Computed values

CuPt-ordered GaP0.5As0.5 (R3m) / PBEsol / volume 21.3 Å³/atom
trigonal ordered Al0.5Ga0.5N (P-3m1), (4+4) SL / PBEsol+D3 / calculated band gap 1.73 eV
tetragonal EuIn2Ge2 (P4mm) / PBEsol / volume 28.0 Å³/atom
silicon ditelluride, 2D sheet, parallel bilayer, Te-on-Si stacking / LDA / work function 4.96 eV
tetragonal AgCuSn (I4/mmm) / MACE-MPA-0 (machine-learned potential) / volume 18.9 Å³/atom
monoclinic ordered In0.5Ga0.5Sb0.75As0.25 (Pm), (2+2) SL / PBE / volume 31.6 Å³/atom
Nb2TiMoN4 (P-3m1), 1 + 1 superlattice / PBE / volume 10.4 Å³/atom
trigonal AgGaSeTe (P3m1) / PBEsol / density of states within about 0.4 eV of the Fermi level 0.368 states/eV per atom
PbTl2GeTe2, 2D sheet, bilayer, 180° twist, Te on top of Te / optB88-vdW / density of states within about 0.2 eV of the Fermi level 0.142 states/eV per atom / binding energy of the two layers 0.208 J/m²
Rb2SnCdI6 (P4/m) / LDA / mean electron effective mass 0.51 m_e
gallium antimonide, 2D sheet, bilayer, 180° twist, Sb on top of Ga / rev-vdW-DF2 / work function 4.51 eV
fcc platinum / PBEsol / Drude plasma energy (mean over directions) 8.523 eV / resistivity times mean free path, ρλ (mean over directions) 3.559 10⁻¹⁶ Ω m²; vs experiment: plasma energy = 5.15 eV (Drude fit by eye to infrared optical constants)